A neutral missing bromine atom in tetragonal Cs2TeCl4Br2 (space group No. 139) (supercell size: 36 atoms) was studied in DFT (r2SCAN), where its calculated largest gap near EF equals 0.968 eV and its calculated energy gap between occupied and unoccupied states equals 0.968 eV.
Within DFT (r2SCAN), boron substituting for zinc (site 1 of 2) in orthorhombic ordered Hg0.25Zn0.75S (space group No. 31) (dopant: B, 16.7%) is found to have a calculated largest gap near EF of 1.252 eV and a calculated energy gap between occupied and unoccupied states of 0.000 eV.
Ga8P7As (space group Cm) was studied in hybrid DFT (HSE06), where its calculated largest gap near EF equals 2.182 eV and its calculated energy gap between occupied and unoccupied states equals 2.182 eV.
Within DFT (r2SCAN), rhenium substituting for tungsten in cubic tungstic oxide (space group No. 221) (dopant: Re, 25%) is found to have a calculated largest gap near EF of 0.688 eV and a calculated energy gap between occupied and unoccupied states of 0.000 eV. In experiments on undoped WO3 (phase not stated), the band gap is 2.8 eV (indirect, approximate).
Within hybrid DFT (HSE06), a neutral missing zinc atom (site 2 of 3) in monoclinic ordered Mg0.375Cd0.25Zn0.375S (space group No. 6) (supercell size: 32 atoms) (remark: doubtful: the cell, or its vacuum, may be too small for this result) is found to have a calculated largest gap near EF of 2.994 eV and a calculated energy gap between occupied and unoccupied states of 2.994 eV.
Within DFT (PBEsol), tetragonal ordered Cs0.5Li0.5I (space group No. 129) is found to have a calculated largest gap near EF of 3.542 eV and a calculated energy gap between occupied and unoccupied states of 3.542 eV.
Within mBEEF, a neutral missing phosphorus atom (site 2 of 4) in orthorhombic ordered In0.4Ga0.6P0.8As0.2 (space group No. 44) (supercell size: 30 atoms) is found to have a calculated largest gap near EF of 0.381 eV and a calculated energy gap between occupied and unoccupied states of 0.000 eV.
delafossite YCuO2 (space group No. 166) was studied in DD-RSH-CAM, where its calculated largest gap near EF equals 5.001 eV and its calculated energy gap between occupied and unoccupied states equals 5.001 eV. When YCuO2 (phase not stated) is measured, the optical gap is 3.5 eV.
Cadmium substituting for tin in cubic barium tin oxide (space group No. 221) (1 of 8 replaced) was studied in DFT (PBEsol), where its calculated largest gap near EF equals 1.298 eV and its calculated energy gap between occupied and unoccupied states equals 0.000 eV. Measurements on undoped BaSnO3 (perovskite, Pm-3m) find a band gap of 3.0 eV (approximate).
Within revPBE0, a neutral O vacancy (site 4 of 4) in La3CuO6 (space group Cmc21) (40-atom cell) (remark: doubtful) is found to have a calculated largest gap near EF of 2.720 eV.
Mo2RuSe4 (space group P-1) was studied in r2SCANh+SOC, where its calculated largest gap near EF equals 0.940 eV and its calculated energy gap between occupied and unoccupied states equals 0.940 eV. When Mo2RuSe4 (Chevrel phase, R-3) is measured, the band gap is 1.3 eV.
Cesium substituting for rubidium in cubic rubidium hydride (space group No. 221) (1 of 16 replaced) was studied in mTASK (remark: doubtful: the run may have ended in a false, metastable or unconverged electronic or spin state), where its calculated largest gap near EF equals 6.888 eV and its calculated energy gap between occupied and unoccupied states equals 6.888 eV. When undoped RbH (Fm-3m) is measured, the band gap is 4.91 eV (powder, optical transmission).
Ag substituting for Cu (site 1 of 2) in kesterite Cu2ZnGeS4 (space group I-4) (1 in 8) was studied in DFT (PBEsol), where its calculated largest gap near EF equals 0.638 eV and its calculated energy gap between occupied and unoccupied states equals 0.638 eV. As measured, undoped Cu2ZnGeS4 (I-4) has a band gap of 2.25 eV (single crystal, spectroscopic ellipsometry at room temperature).
triclinic Sr3Hf3HO8 (space group No. 1) (near configuration) was studied in hybrid DFT (HSE06) (remark: doubtful: the cells may differ in a second way, such as a distortion that only some of them made, so their differences needn't come from the stated change), where its calculated largest gap near EF equals 4.057 eV and its calculated energy gap between occupied and unoccupied states equals 0.851 eV.
Oxygen substituting for fluorine in cubic rubidium hexafluorotitanate(IV) (space group No. 225) (1 of 24 replaced) was studied in DFT (PBEsol), where its calculated largest gap near EF equals 3.605 eV and its calculated energy gap between occupied and unoccupied states equals 0.000 eV.
Cd4GeSiO8 (space group P2/m) was studied in hybrid DFT (HSE06), where its calculated largest gap near EF equals 2.406 eV and its calculated energy gap between occupied and unoccupied states equals 2.406 eV.
Within M08-SO, neutral gallium on the aluminum site in orthorhombic ordered In0.25Ga0.5Al0.25P (space group No. 25) (supercell size: 32 atoms) is found to have a calculated largest gap near EF of 3.806 eV and a calculated energy gap between occupied and unoccupied states of 3.806 eV.
Phosphorus substituting for magnesium in post-perovskite magnesium metagermanate (space group No. 63) (1 of 6 replaced) was studied in DFT (PBEsol), where its calculated largest gap near EF equals 1.130 eV and its calculated energy gap between occupied and unoccupied states equals 0.000 eV. In experiments on undoped MgGeO3 (Pbca), the optical gap is 5.68 eV (polycrystal, 295 K, diffuse reflectance).
Within hybrid DFT (HSE06), neutral interstitial hydrogen in trigonal indium gallium aluminum arsenide (In2GaAl3As6) (space group No. 157) (supercell size: 36 atoms) is found to have a calculated largest gap near EF of 1.469 eV and a calculated energy gap between occupied and unoccupied states of 0.000 eV.
Cd substituting for In (6-fold site) in Ba2In2O5 (space group Ima2) (1 in 8) was studied in hybrid DFT (HSE06), where its calculated largest gap near EF equals 1.942 eV and its calculated energy gap between occupied and unoccupied states equals 0.000 eV. Experimentally, Ba2In2O5 (Ima2) has an optical gap of 2.94 eV (at an unstated temperature, by diffuse reflectance spectroscopy, on a polycrystal).
Within DFT (PBEsol), chlorine substituting for oxygen (site 1 of 2) in monoclinic sodium cobalt nickel oxide (NaCoNi2O6) (space group No. 12) (1 of 30 replaced) (remark: doubtful) is found to have a calculated largest gap near EF of 0.251 eV.
Within PBEsol0, monoclinic Sn2GeSi11 (space group No. 8) is found to have a calculated largest gap near EF of 1.180 eV and a calculated energy gap between occupied and unoccupied states of 1.180 eV.
A neutral Ta interstitial in LuTaO4 (space group P21/c) (48-atom cell) was studied in DD-PBE0, where its calculated largest gap near EF equals 2.682 eV, its calculated energy gap between occupied and unoccupied states equals 1.434 eV, its net μ_spin per cell equals 1 Bohr magnetons and its maximum local spin moment equals 0.213 Bohr magnetons.
Within DFT (PBEsol), BaLa2O4 (space group Fd-3m) is found to have a calculated largest gap near EF of 3.463 eV and a calculated energy gap between occupied and unoccupied states of 3.463 eV.
Lead substituting for germanium (site 2 of 2) in tetragonal BeZnGe2N4 (space group No. 82) (1 of 10 replaced) was studied in hybrid DFT (HSE06), where its calculated largest gap near EF equals 3.115 eV and its calculated energy gap between occupied and unoccupied states equals 3.115 eV.
Within hybrid DFT (HSE06), phosphorus substituting for selenium in tetragonal sodium aluminum selenide (NaAlSe2) (space group No. 122) (1 of 16 replaced) is found to have a calculated largest gap near EF of 1.826 eV, a calculated energy gap between occupied and unoccupied states of 1.634 eV, a net μ_spin per cell of 1 Bohr magnetons and a maximum local spin moment of 0.458 Bohr magnetons.
alpha-La2W2O9 was studied in DD-r2SCANH, where its calculated largest gap near EF equals 5.455 eV and its calculated energy gap between occupied and unoccupied states equals 5.455 eV.
Carbon substituting for germanium in pyrite-type GeN2 (space group No. 205) (1 of 16 replaced) was studied in hybrid DFT (HSE06), where its calculated largest gap near EF equals 1.677 eV and its calculated energy gap between occupied and unoccupied states equals 1.662 eV.
Within hybrid DFT (HSE06), arsenic substituting for selenium in orthorhombic ordered Cd0.75Zn0.25S0.5Se0.5 (space group No. 35) (1 of 8 replaced) (remark: doubtful: the run may have ended in a false, metastable or unconverged electronic or spin state) is found to have a calculated largest gap near EF of 1.324 eV and a calculated energy gap between occupied and unoccupied states of 0.000 eV.
MgCd2Se3 (space group Cm) was studied in DSH, where its calculated largest gap near EF equals 2.457 eV and its calculated energy gap between occupied and unoccupied states equals 2.457 eV.
Ruthenium substituting for iridium in monoclinic calcium iridium nickel oxide (Ca2IrNiO6) (space group No. 12) (1 of 4 replaced) was studied in hybrid DFT (HSE06) (remark: doubtful: the run may have ended in a false, metastable or unconverged electronic or spin state), where its calculated largest gap near EF equals 0.446 eV, its calculated energy gap between occupied and unoccupied states equals 0.000 eV, its net μ_spin per cell equals 13 Bohr magnetons and its maximum local spin moment equals 2.135 Bohr magnetons.
Zn substituting for Li in Cs3Li3As2 (space group R-3m) (1 in 12) was studied in hybrid DFT (HSE06), where its calculated largest gap near EF equals 1.668 eV and its calculated energy gap between occupied and unoccupied states equals 0.000 eV.